PBE+D3(BJ) run on Bi3Te2S [P-3m1], I_S, 1-in-6 replacement finished: length of lattice vector a = 4.370 angstrom, c-axis lattice parameter = 23.25 angstrom, mean dopant–neighbour distance over the 3 closest atoms = 3.213 angstrom, volume change per atom = 3.033 %
LDA run on CaPbTi2O6 [P4mm], Pb_Ca (q = 0), relative to the pure elements, supercell of 40 atoms finished: defect formation energy = 4.36 eV
r²SCAN run on Au3In [Pmmn], (100) slab, film thickness 4.7 Å finished: DOS near E_F (about ±0.2 eV) = 0.326 states/eV per atom
PBE run on Pb3Sn2S5 [C2/m], P_S (site 2 of 3), 1-in-15 replacement finished: length of lattice vector a = 13.90 angstrom, b-axis lattice constant = 4.189 angstrom, c-axis lattice parameter = 10.27 angstrom, mean dopant–neighbour distance over the 6 closest atoms = 2.885 angstrom, volume change per atom = -1.291 %
PBEsol run on chalcopyrite BeSiAs2 [I-42d], (110) slab, film thickness 11.3 Å finished: calculated smallest direct gap = 1.018 eV
PBE run on Cs2PbSnICl5 [Pmmm] finished: formation energy per atom = -1.43 eV per atom
PBE+D3(BJ) run on Sn3GeSe8 [P-3m1] finished: formation energy per atom = -0.31 eV per atom
r²SCAN run on TiNbSi4 [F222], V_Si (q = 0) (10-fold site), relative to the pure elements, supercell of 36 atoms finished: defect formation energy = 2.33 eV
PET-OMat-S (machine-learned potential) run on galena (PbS) [Fm-3m] finished: aggregate compressional wave velocity V_P = 3.385 km s⁻¹, isotropic aggregate V_S = 1.892 km s⁻¹, Debye temperature from elastic constants = 208.9 K; vs expt.: longitudinal speed of sound = 3.77 km/s (galena, mean value for mineral), transverse speed of sound = 1900 m/s (300 K, ultrasonic pulse-echo), Debye temperature = 229 K (rock salt, 300 K)
SevenNet-l3i5 (machine-learned potential) run on FeCoB2 [Pmc21], (010) slab, film thickness 11.7 Å finished: surface formation energy = 2.55 J/m²
PBE+D3(BJ) run on TaMoS2Se2 [Cm] finished: avg. interlayer spacing = 6.073 angstrom
r²SCAN run on LaCu2Si2 [I4/mmm], (100) surface, 4.2 Å film finished: calculated energy gap = 0.00 eV; vs expt.: bulk LaCu2Si2 (ThCr2Si2 type, I4/mmm): band gap = 0 eV (a metal, no gap)
LDA run on CdI2-type HfSe2, 2D sheet, 1L finished: ionisation energy = 5.68 eV
r²SCAN+SOC run on Ru5Rh2 [C2/m], (100) slab, film thickness 4.4 Å finished: E_vac − E_F = 4.69 eV
PBEsol run on PtAl2, (110)-oriented film, ≈8 Å thick, Al → Ni substitution at the outermost Al sites finished: calculated energy gap = 0.00 eV
optB88-vdW run on TeSe [P4/mmm], (110) slab, film thickness 17.2 Å finished: E_vac − E_F = 4.97 eV
PBEsol run on MgZnO2 [P-6m2], F_i (q = 0), relative to the pure elements, supercell of 32 atoms finished: defect formation energy = -0.48 eV
HSE06@PBE run on Sb2SeTe2 [R3m], 2D sheet, 1L finished: calculated energy gap = 1.18 eV; vs expt.: bulk Sb2SeTe2 (alloy, R-3m): band gap = 0.42 eV (98 K, FTIR)
LDA run on NiSi, (001) film, about 11 Å thick, with Co for the outermost Ni finished: DOS near E_F (about ±0.2 eV) = 0.359 states/eV per atom
LAK run on Sn2Mo2S7Se [P3m1] finished: DOS near E_F (about ±0.4 eV) = 0.140 states/eV per atom
PBE run on enargite-type Cu3PS4, V_Cu (q = 0) (site 1 of 2), supercell size: 32 atoms finished: mean outward NN displacement Δr around the defect = -0.060 angstrom, largest displacement magnitude among host-lattice atoms = 0.119 angstrom
HSE06 run on 6H-CdI2 [P3m1] finished: calculated energy gap = 3.18 eV; vs expt.: CdI2 (P63mc): band gap = 3.2 eV (an indirect gap, at an unstated temperature, by optical absorption, on a single crystal)
PBE run on Ag2CuAl2 [Immm] finished: DOS near E_F (about ±0.2 eV) = 0.294 states/eV per atom
PBE run on ZrBeSi [P63/mmc] finished: volume per atom = 14.6 Å³ per atom